| compound | space group | system | theory | remark | result | measured |
|---|---|---|---|---|---|---|
| HgZnSSe | #160 | (0001) in-plane biaxial strain of +2% | PET-OMAD-S (machine-learned potential) | - | energy difference ΔE with respect to the unstrained lattice 5.619 meV/atom; average in-plane stress (tensile positive) 1.878 GPa | - |
| NiCuAl2 | #123 | +3% [001] uniaxial strain | PBEsol | - | V/N 12 Å^3/atom | - |
| ZrO2 | P42/nmc | - | GW (G0W0@PBE) | - | calculated bandgap 5.6 eV | band gap 5.8 eV (tetragonal) |
| ZrC | R3m | - | PBEsol | - | V/N 16 Å^3/atom | ZrC (Fm-3m): volume 12.98 Å³/atom (298 K, diffraction) |
| InGaSeTe | #160 | (0001) in-plane biaxial strain of -1.2% | PET-OMat-S+D3(BJ) (machine-learned potential) | - | energy difference ΔE with respect to the unstrained lattice 2.135 meV/atom; average in-plane stress (tensile positive) -1.003 GPa | - |
| rutile germanium dioxide | - | - | rigid-ion Morse (force field) | - | Hill shear modulus 164.3 GPa; VRH-averaged elastic modulus E 412.6 GPa; C11 435.2 GPa; C12 184.1 GPa; C13 184.5 GPa; C33 576.9 GPa | shear modulus 150.8 GPa (rutile structure, 298 K, isotropic average), Young's modulus 378 GPa (tetragonal), C11 337.2 GPa (single crystal, ultrasonics), C12 188.2 GPa (single crystal, ultrasonics), C13 187.4 GPa (rutile structure, 298 K), C33 599.4 GPa (rutile structure, 298 K) |
| zirconium titanate | #13 | (010) in-plane biaxial strain of -1% | PBEsol | doubtful | orientationally averaged effective hole mass (harmonic average) 1.564 mₑ | - |
| PtCu3Al6 | #6 | +2% [001] uniaxial strain | PBEsol | - | mean density of states in a window of roughly ±0.2 eV centred on E_F 0.272 states/eV per atom; energy difference ΔE with respect to the unstrained lattice 2.508 meV/atom; σ_uniaxial (tensile > 0) 2.742 GPa | - |
| Sr3ZrSn2O9 | #123 | - | CHGNet 0.3.0 (machine-learned potential) | - | V/N 14 Å^3/atom | - |
| Bi3SbTe6 | #160 | under biaxial strain of -1.5% in the (0001) plane, other dimensions fixed | GFN1-xTB (tight binding) | - | energy difference ΔE with respect to the unstrained lattice 4.353 meV/atom; average in-plane stress (tensile positive) -1.531 GPa | - |
| MgZnO2 | #8 | +1.5% [010] uniaxial strain | BLYP | - | m_e* 0.27 mₑ | - |
| KYSn2O6 | #38 | - | PBEsol | - | orientationally averaged effective hole mass (harmonic average) 1.600 mₑ | - |